1. TaNb2Si9C12 (P31m): SevenNet-l3i5 (machine-learned potential) compression modulus 192 GPa
2. LaGe2TaO8 (I-4m2): PBEsol compression modulus 181 GPa
3. PdNi3Co4Fe8 (Pmm2): PET-OMat-S (machine-learned potential) compression modulus 149 GPa
4. Ir3Ru (Pm-3m): PBE compression modulus 343 GPa; vs lab value: Ir0.75Ru0.25 (alloy, Fm-3m): bulk modulus 332 GPa (X-ray diffraction in a diamond anvil cell)
5. LiCsBr2 (P4/nmm): PBE compression modulus 14 GPa
6. 3C-GeC: CHGNet 0.3.0 (machine-learned potential) compression modulus 203 GPa
7. Al4GaInN6 (Cm): PET-OMAD-S+D3(BJ) (machine-learned potential) compression modulus 188 GPa
8. TaNbN2 (P-6m2): PET-OMat-S (machine-learned potential) compression modulus 338 GPa
9. Sn2Cu3Ni3 (Pm): PET-OMat-S (machine-learned potential) compression modulus 135 GPa
10. Si3Ge2Sn (P3m1): PBE compression modulus 65 GPa
11. Zn2InYSi2N6 (P1): PET-OMat-S (machine-learned potential) compression modulus 154 GPa
12. Ge7Si5 (C2): PET-OMat-S (machine-learned potential) compression modulus 70 GPa
13. NiPdSi2 (Pmn2_1): MACE-MPA-0 (machine-learned potential) compression modulus 159 GPa
14. fcc Au: PBE compression modulus 140 GPa; vs lab value: bulk modulus 165 GPa
15. NbAl5C6 (C2/m): MACE-MPA-0 (machine-learned potential) compression modulus 173 GPa
16. pyrite-type NiAs2: PET-OMat-S (machine-learned potential) compression modulus 117 GPa
17. BiSbSe3 (R3m): rev-vdW-DF2 compression modulus 37 GPa
18. PtIrSi2 (P2_1/m): MACE-MPA-0 (machine-learned potential) compression modulus 208 GPa
19. CdHg4STe4 (Cm): Stillinger-Weber (force field) compression modulus 47 GPa
20. PbSi5Ge3C3 (Cm): PET-MAD-S 1.6 (machine-learned potential) compression modulus 103 GPa
21. Al4GeO8 (C2/m): rigid-ion Morse (force field) compression modulus 201 GPa
22. SnSi2Ge3 (P3m1): PET-OMAD-S (machine-learned potential) compression modulus 64 GPa
23. CuAu-ordered GaInSb2: PBE+D3(BJ) compression modulus 45 GPa
24. BaSrHfTiO6 (Pmm2): SevenNet-0 (machine-learned potential) compression modulus 135 GPa